compound & symmetry & functional & mean atomic volume [Å^3/atom] & measured \\
\hline
RbGeCl3 & R3m & GGA-PBEsol & 28.6 & RbGeCl3 (P21/m): volume = 30.86 Å³/atom (diffraction) \\